SCAN run on stannite-type Cu₂ZnSnSe₄ (remark: without LO-TO splitting) finished: maximum zone-center phonon frequency (no LO-TO splitting) = 226 cm⁻¹ [measured: Cu2ZnSnSe4 (I-4): highest zone-centre phonon = 236 cm⁻¹ (powder, Raman)]
rVV10 run on KCu₃S₂ in C2/m, no. 12 finished: volume = 18.3 Å³ per atom [measured: volume = 18.23 Å³/atom (diffraction)]
r²SCAN+D4 run on wurtz-stannite AgCd₂GaS₄ finished: volume = 23.2 Å³ per atom [measured: volume = 23.30 Å³/atom (293 K, diffraction)]
r²SCAN+D3 run on scheelite-type CaMoO₄ finished: elastic stiffness coefficient c33 = 137 GPa, elastic stiffness coefficient c44 = 38.6 GPa, elastic stiffness coefficient c66 = 48.0 GPa [measured: C33 = 127 GPa (powellite, single crystal, 298 K), C44 = 36.9 GPa (single crystal, 293 K), C66 = 45.1 GPa (single crystal)]
OFR2 run on HoIr in Pm-3m, no. 221 finished: volume = 19.1 Å³ per atom [measured: volume = 19.36 Å³/atom (diffraction)]
HSEsol run on CsDyCdSe3 in Cmcm finished: volume = 30.7 Å³ per atom [measured: volume = 31.00 Å³/atom (153 K, diffraction)]
r²SCAN+rVV10 run on AlB2-type UB₂ finished: net magnetic moment μ = 0.39 μB per atom
r²SCAN+D4 run on BaSm₂Ti₄O₁₂ in Pm, no. 6 (remark: 4f levels left out) finished: calculated lowest direct bandgap = 2.68 eV
r²SCAN+rVV10 run on Bi₄O₃(BO₃)₂ in P2₁/c, no. 14 finished: binding energy per atom relative to free atoms = 5.05 eV per atom
rev-vdW-DF2 run on rutile ZnF₂ in P4₂/mnm, no. 136 finished: bulk modulus B = 105 GPa [measured: bulk modulus = 105.2 GPa (adiabatic)]
r²SCAN-L run on orthorhombic KCN in Pmmn, no. 59 finished: volume = 21.9 Å³ per atom
r2SCAN run on wurtz-stannite Cu₂MgSiS₄ finished: volume = 18.7 Å³ per atom [measured: volume = 18.83 Å³/atom (293 K, diffraction)]
LAK run on sillenite Bi₁₂SiO₂₀ finished: elastic stiffness coefficient c33 = 120 GPa, elastic stiffness coefficient c44 = 20.5 GPa, elastic stiffness coefficient c66 = 20.5 GPa [measured: C44 = 25 GPa (295 K, piezoelectric resonance)]
PBE+D3 run on Pb₂Nb₂O₃(SeO₃)₄ in C2/c, no. 15 finished: formation energy per atom = -1.48 eV per atom
PBEsol run on Rb3Ta2AsS11 in Cc finished: a = 14.402 Å, lattice parameter b = 12.961 Å, unit cell dimension c = 9.517 Å, unit-cell angle β = 98.47 deg
PBE+D3 run on Ca₄PrO(BO₃)₃ in Cm, no. 8 finished: a = 8.141 Å, lattice parameter b = 16.025 Å, unit cell dimension c = 3.614 Å, unit-cell angle β = 101.32 deg [measured: a = 8.135, b = 16.067, c = 3.602 Å (295 K, powder XRD, on the paper's own axes)]